Calculated properties

WC-type molybdenum mononitride | PBE | lowest zone-center optical phonon frequency (negative if imaginary) 479.6 cm-1
vanadium(III) oxide chloride (VOCl), isolated sheet | HSE06 | largest on-site spin moment 1.854 μ_B
elemental silver (Ag) (space group Cmcm) | r2SCAN | average DOS within approximately ±0.2 eV of the Fermi level 0.237 states/eV per atom | average v_F 13.55 10⁵ m/s
PbZnSSe (space group P3m1), +3% uniaxial deformation along [0001] | PBEsol | calculated minimum vertical band gap 0.527 eV
Ag₂In (space group P6₃/mmc) | rev-vdW-DF2 | average DOS within approximately ±0.2 eV of the Fermi level 0.252 states/eV per atom
gallium(II) telluride (GaTe), isolated sheet, ε_biax = -2% in plane | r²SCAN+rVV10 | E_vac − E_VBM 5.56 eV
In₄AlPAs₄ (space group Cm), ε_biax = -1% in the (010) plane | r2SCAN | volume per atom 26.3 Å³/atom
Mn2FeCo (space group P4/mmm), -1% uniaxial strain along [001] | revPBE | net magnetization 1.78 μB/atom
ScPb₂BiO₆ (space group Fm3̄m) | r²SCAN+rVV10 (remark: doubtful) | directionally averaged hole effective mass (harmonic mean) 1.576 m0
AuLi₂AsTe₄ (space group P4̄2m), ε_biax = -0.8% in the (110) plane | PBEsol | average DOS within approximately ±0.2 eV of the Fermi level 0.378 states/eV per atom | total energy per atom referenced to zero strain 0.421 meV atom⁻¹ | mean biaxial stress (tension positive) -0.252 GPa
CuHfTiAs₃ (space group Pmm2) | PBEsol | volume per atom 16.6 Å³/atom
TaIrO₄ (space group P2₁/c) | RPBE (remark: without LO-TO splitting) | maximum zone-center phonon frequency (no LO-TO splitting) 769 cm-1
Sn₂CGe (space group Pm), pressure: 3 GPa | r2SCAN (remark: doubtful) | average DOS within approximately ±0.2 eV of the Fermi level 0.351 states/eV per atom
Hg₂SeTe (space group R3m), +2% uniaxial deformation along [0001] | PBE | average lateral strain -0.564 %
Al₃PAs₂ (space group P3m1), pressure: 3 GPa | GW (G0W0 from LDA) | calculated minimum vertical band gap 2.766 eV
ZnHfO₃ (space group R3c), +2% biaxial strain in (112̄0), no Poisson relaxation | PBE (remark: doubtful: a control may not isolate what it is meant to, or may not be quite as described) | average nearest-neighbour interatomic distance 1.986 angstrom | shortest Hf–neighbor distance in the first coordination shell 2.105 angstrom | maximum distance from Hf to its first-shell neighbors 2.121 angstrom
RuV₃O₈ (space group Cmmm), -0.5% uniaxial deformation along [001] | PET-OMat-S (machine-learned potential) (remark: doubtful: it relaxed to a cell whose proportions differ from the given one's by over 8%) | total energy per atom referenced to zero strain 0.160 meV atom⁻¹ | tension-positive uniaxial stress -1.047 GPa
LiCu2NiF7 (space group C2/c) | PBE+U | volume per atom 12.3 Å³/atom
La₆PbSn (space group P4/mmm) | r2SCAN | calculated VBM–CBM gap 0.00 eV
wurtzite indium(III) arsenide (space group P6₃mc) | r²SCAN+D3(BJ) | volume per atom 27.9 Å³/atom [expt.: InAs (F-43m): volume 27.79 Å³/atom (diffraction)]
HfZr₃Si₂Ge₂ (space group Pm) | vdW-DF-cx | average DOS within approximately ±0.2 eV of the Fermi level 0.230 states/eV per atom
Lu₃Gd₂Tl₃ (space group P6₃/mcm) | PBE+U | cell parameter a 8.998 angstrom | cell length c 6.582 angstrom
rock salt silver(I) chloride (space group Fm3̄m), at the lattice parameters of NaCl | PBE | orientationally averaged electronic relative permittivity ε_r,∞ 4.840 | directionally averaged long-wavelength refractive index 2.200 | birefringence Δn (n_e − n_o) 0.000 [expt.: unstrained AgCl (Fm-3m): electronic permittivity 4 (table mostly at 300 K); unstrained AgCl (cubic, Fm-3m): refractive index 2.071 (293 K)]
Mg2ZrO4 (space group Imma) | rigid-ion Morse (force field) | Hill shear modulus 60.99 GPa | E_VRH 160.5 GPa | Poisson's ratio (Voigt–Reuss–Hill average) 0.316 | longitudinal sound velocity v_l (polycrystalline) 7.503 km/s | aggregate shear-wave velocity V_S 3.893 km/s | Θ_D (elastic) 566.4 K